First-principles data

In experiments on C10H4Br2N4S4 (P21/c), the volume is 15.41 Å³/atom (296 K, diffraction). With r²SCAN+D4, we obtain for C10H4Br2N4S4 [P2_1/c] an average volume per atom of 15.1 Å^3/atom.